Calculated properties

compound, space group, system, functional, remark, result, measured
monoclinic Nb₅GaSb₂, C2/c, "neutral antisite Nb on the Sb sublattice, supercell size: 32 atoms", DFT-r2SCAN, -, electronic DOS in a window of about ±0.4 eV centered on the Fermi energy 0.602 states/eV per atom, -
V8GaC4, P-1, "neutral V vacancy (site 1 of 4), 26-atom cell", DFT-PBEsol, -, electronic DOS in a window of about ±0.4 eV centered on the Fermi energy 0.735 states/eV per atom, -
Yb2Ni12P7, P-6, "Se substituting for P (3-fold site), 1 in 14", DFT-HSE06, "doubtful: the average over energy may be far from the value at the Fermi level itself, and can even change the other way", electronic DOS in a window of about ±0.4 eV centered on the Fermi energy 0.418 states/eV per atom, -
tetragonal IrCo₅Ni, I4mm, -, DFT-PBEsol, -, electronic DOS in a window of about ±0.4 eV centered on the Fermi energy 1.255 states/eV per atom; spin polarisation near the Fermi level -40.11 %; maximum atom-resolved spin moment 1.734 μ_B, -
tetragonal W₃Mo₅, P4mm, "neutral H interstitial defect, supercell size: 32 atoms", DFT-PBEsol, -, electronic DOS in a window of about ±0.4 eV centered on the Fermi energy 0.618 states/eV per atom, -
Hf2VC3, P-3m1, "B substituting for C (next to 3 Hf and 3 V), 1 in 12", HSEsol, -, electronic DOS in a window of about ±0.4 eV centered on the Fermi energy 0.241 states/eV per atom, -
hexagonal Zr₅Pb₃, P6₃/mcm, -, r²SCAN+SOC, -, electronic DOS in a window of about ±0.4 eV centered on the Fermi energy 0.649 states/eV per atom, -
Y2Si3, C2/m, -, DFT-PBEsol, -, electronic DOS in a window of about ±0.4 eV centered on the Fermi energy 0.291 states/eV per atom, -
monoclinic Pt₃S₂Se₂Te₂, C2/m, "neutral antisite Se on the Te sublattice, supercell size: 27 atoms", HSE06+D3(BJ), -, electronic DOS in a window of about ±0.4 eV centered on the Fermi energy 0.142 states/eV per atom, -
rhombohedral Ba₃MgY₃Se₈, R3̄m, "neutral interstitial Se, supercell size: 30 atoms", r²SCAN+SOC, -, electronic DOS in a window of about ±0.4 eV centered on the Fermi energy 0.251 states/eV per atom, -
YPdZn4, F-43m, -, DFT-r2SCAN, -, electronic DOS in a window of about ±0.4 eV centered on the Fermi energy 0.516 states/eV per atom, -
shandite Co₃Sn₂S₂, -, -, DFT-PBEsol, -, electronic DOS in a window of about ±0.4 eV centered on the Fermi energy 0.557 states/eV per atom; spin polarisation near the Fermi level 14.82 %; maximum atom-resolved spin moment 0.318 μ_B, "ordered moment = 0.28 μB (for Co, roughly, at 8 K, by neutron diffraction, on co-aligned single crystals)"